DFT results

Crystal, Symmetry, System, expt., Method, Result
Ca3Y, Cmmm, at 8 GPa, -, DFT (r2SCAN), a 3.878 Å; b-axis length 5.577 Å; c-axis length 11.35 Å; mass density 2.830 g/cm3; mean nearest-neighbor separation 3.390 Å; shortest Ca–neighbor distance in the first coordination shell 3.388 Å
monoclinic Li2Pb2Se3, "C2/m, no. 12", on the lattice of Li2Sn2Se3, -, DFT-PBEsol, "mean nearest-neighbor separation 2.580 Å; ⟨dNN⟩ (Pb site, 5-fold coordination) 2.973 Å"
C6H14Se5, C2, at 3 GPa, -, HSE06+D3, mass density 2.955 g/cm3; mean nearest-neighbor separation 1.258 Å; average first-shell bond length around the Se site 1.472 Å
SrAu2Ga2, P4/nmm, -, -, PBEsol+D3(BJ), average volume per atom 20.3 Å³ per atom
Sc4SeS2, R-3m, -, -, rVV10, min. optical phonon freq. at Γ (imag. as negative) 85.93 1/cm
cubic NbAg3, "Fm-3m, no. 225", -, -, WC, average volume per atom 16.9 Å³ per atom
monoclinic ordered CaBiO2I0.25Br0.75, "Cm, no. 8", -1.5% biaxial strain in the (010) plane, -, hybrid DFT (HSE06), calculated minimum direct band gap 4.340 eV
rhombohedral Ga6AlAsSb6, "R3m, no. 160", -, -, DFT-PBEsol, density of electronic states g(E) within roughly 0.4 eV on either side of the Fermi level 0.056 states/eV per atom
orthorhombic indium tellurate, "Cmce, no. 64", -, -, DFT (r2SCAN), average volume per atom 12.1 Å³ per atom
CsCl-type strontium monoselenide, "Pm-3m, no. 221", -, -, DFT-PBEsol, hole effective mass (harmonic mean over directions) 0.324 mₑ
rhombohedral aluminium, "R-3m, no. 166", -, "Al (fcc, Fm-3m): bulk modulus 76 GPa (298 K, from elastic constants)", DFT-PBEsol, compression modulus 81 GPa
tetragonal Rb2PbF2I4, "I4/mmm, no. 139", -, -, DFT (LDA), calculated minimum direct band gap 0.347 eV
VSn3SSe7, P3m1, -, -, r2SCAN+D3(BJ), E_f -0.52 eV atom⁻¹
wurtzite cadmium monoxide, -, +2% uniaxial strain along [11-20], unstrained CdO (Fm-3m): volume 12.94 Å³/atom (diffraction), DFT-PBEsol, average volume per atom 16.2 Å³ per atom
columbite-type tin(IV) oxide, -, -1.5% biaxial strain in the (100) plane, -, PET-OMAD-S+D3(BJ) (machine-learned potential), E_strain 3.587 meV atom⁻¹; mean biaxial stress (tension positive) -3.274 GPa
tetragonal Ti4TaAl5, "P4/mmm, no. 123", +0.8% biaxial strain in the (001) plane, -, DFT (r2SCAN), a 2.835 Å; c-axis length 20.28 Å; mass density 5.168 g/cm3; mean nearest-neighbor separation 2.835 Å; shortest Ta–neighbor distance in the first coordination shell 2.835 Å; longest Ta–neighbour distance in the first coordination sphere 2.884 Å